## Hf₈C₃N₂ [C2/m, no. 12], neutral C-site vacancy (site 2 of 2), pure-element reservoirs, 26-atom supercell
HSE06 results
remark: doubtful: it includes the strain energy of another functional's geometry
energy of formation: 3.4 eV

## Rh₇Yb₄As₆ [Im-3m, no. 229], neutral Yb-site vacancy, pure-element reservoirs, 34-atom supercell
r²SCAN results
remark: doubtful
energy of formation: 3.9 eV

## Ti5Ta3C4 [Cm], neutral C vacancy (next to 1 Ta and 5 Ti), 24-atom cell, from the pure elements
mBEEF results
remark: doubtful: it includes the strain energy of another functional's geometry
energy of formation: 2.8 eV

## (101) Ga₅CuTi₄ surface [P4/m, no. 83], 13.1 Å thin film
PBEsol results
surface energy γ: 2.2 J m-2

## (10-11) Al₄Pt₂Rh surface [R-3m, no. 166], 10.8 Å thin film
optB88-vdW results
near-Fermi-level density of states (DOS, window half-width ≈ 0.2 eV): 0.183 states/eV per atom

## ZrI₂Cl [Amm2, no. 38]
rev-vdW-DF2 results
calculated band gap Eg: 0.0 eV

## TaSc₂MgN₄ [P2/m, no. 10], neutral N-site vacancy (next to 2 Mg, 3 Sc and 1 Ta), 32-atom simulation cell
optB86b-vdW results
near-Fermi-level density of states (DOS, window half-width ≈ 0.4 eV): 0.196 states/eV per atom

## Al₂Cu₄Ti₃ [P-3m1, no. 164]
PBEsol results
remark: without LO-TO splitting
highest phonon wavenumber at q = 0 (without LO–TO splitting): 317 cm^-1

## MnBi₂Pd₃O₈ [P-1, no. 2], substitutional Pb on the Bi site, 1 in every 4 substituted
r²SCAN results
near-Fermi-level density of states (DOS, window half-width ≈ 0.4 eV): 0.099 states/eV per atom
spin polarization near EF: 6.75 %
total magnetic moment per cell: 5.855 Bohr magnetons
highest spin magnetic moment among all atomic sites: 2.649 Bohr magnetons

## PtHg [P4/mmm]
WC results
remark: doubtful: it includes the strain energy of another functional's geometry
E_form: -0.3 eV atom⁻¹

## CdTe [Pmmn, no. 59]
PBEsol results
atomic volume: 37 Å³ per atom
experimental value: CdTe (F-43m): volume 34.01 Å³/atom (diffraction)

## (110) AgPdSc₂ surface [P4/mmm, no. 123], 14.1 Å thin film
r2SCAN+D3(BJ)-ATM results
remark: doubtful: the k-mesh, or the interpolation on it, may be too coarse
near-Fermi-level density of states (DOS, window half-width ≈ 0.2 eV): 0.730 states/eV per atom